- AcN (actinium nitride) (P63mc), (10-10) face, film thickness 11.0 Å: PBEsol surface energy per unit area 0.76 J m⁻²
- (101) rutile magnesium fluoride surface (P42/mnm), film thickness 10.3 Å: r2SCAN conduction band minimum below the vacuum level 1.75 eV
- Cu2Bi2Al2S3Cl8 (P63/m), freestanding sheet, 1-layer slab: PBE+D3(BJ) cleaving energy 0.24 J m⁻²
- Ti2CoAl3 (Pmm2), Ga_Al (site 5 of 6), doped with 16.7% gallium: PBEsol average DOS within approximately ±0.4 eV of the Fermi level 0.795 states/eV per atom, spin polarization near the Fermi level -1.06 %, total magnetic moment per cell 1.286 Bohr magnetons, largest single-site spin moment (m_max) 0.860 Bohr magnetons
- Ni4As3Se5 (R3), Mg substituting for Ni (next to 3 As and 3 Se), 1 in 8: PBEsol substitution energy E_sub 0.18 eV
- LiB4Ge (Pmmm): MS2 average DOS within approximately ±0.4 eV of the Fermi level 0.247 states/eV per atom
- AlIn2GaAs4 (P-42m): PET-MAD-S 1.6+D3(BJ) (machine-learned potential) atomic volume 25.1 Å3/atom
- CuCrS2 (copper chromium disulfide) (R3m): r2SCAN unit cell dimension a 3.512 Å, c-axis lattice parameter 18.34 Å, density 4.567 g/cm3, mean distance to the closest neighbouring atom 2.281 Å, shortest interatomic contact 2.188 Å; vs experiment: a = 3.48, c = 18.697 Å (synchrotron powder diffraction)
- C49 zirconium disilicide, neutral B_i, silicon-rich, 30 atoms/cell: LDA (remark: doubtful: it includes the strain energy of another functional's geometry) formation energy E_f 2.35 eV
- CuNi (P4/mmm): PBE (remark: doubtful: it includes the strain energy of another functional's geometry) enthalpy of formation 0.03 eV/atom
- Sn3STe2 (P-3m1), As_Te, 1/8 substitution: PBEsol unit cell dimension a 4.260 Å, c-axis lattice parameter 10.60 Å, mean distance between the dopant and its 6 nearest neighbours 2.942 Å, per-atom volume change ΔV/V_0 -1.772 %
- VW2Ta3C6 (P-6): PBE (remark: doubtful: it includes the strain energy of another functional's geometry) mixing enthalpy with respect to P-6 VTaC2 and P-6 WTaC2 0.476 meV per atom
- RuIr (P-6m2), neutral v_Ir, supercell of 36 atoms: PBE average DOS within approximately ±0.4 eV of the Fermi level 0.938 states/eV per atom
- GaAlNAs (R3m), neutral v_N, supercell of 28 atoms: PBE average DOS within approximately ±0.4 eV of the Fermi level 0.153 states/eV per atom
- (100) HfSnO4 surface (Cmmm), film thickness 10.3 Å: PBE calculated E_g^dir 1.094 eV
- (001) rock-salt barium monoxide surface (Fm-3m), film thickness 13.7 Å: PBEsol conduction band minimum below the vacuum level 1.12 eV; vs experiment: BaO (Fm-3m): electron affinity = 1 eV
- SnGeSi8 (P1): PBEsol calculated Vickers hardness (empirical relation) 8.298 GPa, polycrystalline P-wave velocity 6.986 km s⁻¹, v_t (polycrystal) 4.132 km s⁻¹, θ_D from the mean sound velocity 490.4 K
- Na2CuO2 (Immm): PBEsol magnetization M 0.15 μB/atom
- CoNi2B3 (C2/m): LDA average DOS within approximately ±0.4 eV of the Fermi level 0.391 states/eV per atom
- Bi2Te2Se (R-3m), sheet, 3 layers: PBE+D3(BJ) cleaving energy 0.44 J m⁻²
- Zr3Sn (Fm-3m), neutral Zr-on-Sn antisite, 32-atom cell, Zr-rich: PBEsol formation energy E_f 0.31 eV
- CdI2-type platinum diselenide, freestanding sheet, number of layers: 5: LDA electron work function 5.00 eV
- Si3Ge2Sn (P3m1), (11-20) surface, 4.0 Å film, hydrogen-capped: HSE06@PBE calculated E_g^dir 2.721 eV
- NiAs-type titanium arsenide, Fe_Ti, doped at 1 in 18, biaxially strained by -0.8% in the (0001) plane: PET-OMat-S (machine-learned potential) substitution energy E_sub 1.97 eV